Simulation summary

When CdMg2O3 in P4/nmm, No. 129 is calculated with DFT-r2SCAN, the average volume per atom is 11 A^3/atom.

When CuO8W2Y in P-1, No. 2 is calculated with DFT-HSE06, the average volume per atom is 13 A^3/atom. As measured, CuO8W2Y (P1) has a volume of 12.59 Å³/atom (diffraction).

We ran DFT-PBEsol on AuGaNi2 in P4/mmm, No. 123 (under biaxial strain of -2.4% in the (001) plane) and found that its average volume per atom is 13 A^3/atom.

We ran DFT-PBEsol on NiCu2 in I4/mmm and found that its average volume per atom is 11 A^3/atom.